GeSb<sub>2</sub>Se<sub>2</sub>Te<sub>2</sub> (R3m, no. 160), nanosheet, layer count 1; rev-vdW-DF2 (remark: doubtful); IP 5.26 eV
La<sub>2</sub>Pd<sub>4</sub>CdPb (P-3m1, no. 164), (10-10)-oriented surface, thickness t = 8.1 Å; PET-MAD-S 1.6 (machine-learned potential); surface energy 1.30 J m⁻²
GeSi<sub>2</sub>O<sub>6</sub> (C2, no. 5); PBEsol; cell volume per atom 13.1 Å3/atom
TaMoAs<sub>2</sub>I<sub>2</sub> (Cm, no. 8), nanosheet, layer count 1; PBE+D3(BJ); mean distance to the closest neighbouring atom 2.638 Å; out-of-plane distance between the outermost atoms 3.544 Å; lattice constant a 3.505 Å; b 6.089 Å
rock-salt ZnO (Fm-3m, no. 225); PBE+D3(BJ); calculated E<sub>gap</sub> 0.92 eV; vs measured: ZnO (P63mc): band gap 3.37 eV (powder, 10 K, photoluminescence)
Ta<sub>2</sub>V<sub>3</sub>CN<sub>4</sub> (I4/mmm, no. 139), (110)-oriented surface, thickness t = 4.2 Å; r2SCAN; E<sub>vac</sub> − E<sub>F</sub> 3.26 eV
ZrTi<sub>3</sub>Si<sub>8</sub> (Amm2, no. 38), silicon-site aluminum (next to 2 Si, 4 Ti and 2 Zr), on 1 of 24 sublattice sites; PBEsol; ΔE<sub>sub</sub> 0.41 eV
In<sub>3</sub>GaN<sub>4</sub> (Cm, no. 8), (010)-oriented surface, thickness t = 8.7 Å; PBE; mean distance to the closest neighbouring atom 2.037 Å; separation of the film's two opposite outermost atomic planes 7.349 Å; minimum nearest-neighbour distance 1.873 Å
CsICl2 (R-3m), neutral Cl vacancy, 32-atom cell; PBE+D4; total spin magnetic moment of the cell 0.999 μ_B; largest single-site spin moment (m<sub>max</sub>) 0.375 μ_B
Tl4Al4P4SbAs3 (P3m1); r2SCAN; cell volume per atom 25.7 Å3/atom
VSiC<sub>2</sub> (R3m, no. 160); PBEsol; lattice constant a 3.085 Å; c-axis length 15.76 Å; crystal density 3.952 g/cm^3; mean distance to the closest neighbouring atom 1.901 Å; minimum nearest-neighbour distance 1.871 Å
wurtzite InAs (P63mc), (10-10) surface, 3.7 Å film; LDA; IP 5.18 eV; vs measured: InAs (F-43m): ionisation energy 5.3 eV (photoemission threshold)
ThCr2Si2-type BaRu<sub>2</sub>As<sub>2</sub> (I4/mmm, no. 139); PBEsol (remark: doubtful: it includes the strain energy of another functional's geometry); E<sub>form</sub> -0.66 eV atom⁻¹
Ga<sub>3</sub>Al<sub>2</sub>As<sub>3</sub>Sb<sub>2</sub> (I-4m2, no. 119); SevenNet-0 (machine-learned potential); second-order elastic constant C<sub>44</sub> 23.95 GPa; Poisson's ratio from the Hill-averaged bulk and shear moduli 0.323; calculated Vickers hardness (empirical relation) 3.048 GPa; polycrystalline longitudinal sound velocity 4.073 km s⁻¹; transverse sound velocity v<sub>t</sub> of the polycrystalline aggregate 2.082 km s⁻¹; Θ<sub>D</sub> (elastic) 234.1 K
FeB-type TiSi (Pnma, no. 62), (001)-oriented surface, thickness t = 7.4 Å; PBEsol; electronic density of states near the Fermi level (within about 0.2 eV) 1.070 states/eV per atom
LaZnSbS (P4/nmm, no. 129), lanthanum-site strontium, on 1 of 8 sublattice sites; PET-MAD-S 1.6 (machine-learned potential); ΔE<sub>sub</sub> 1.22 eV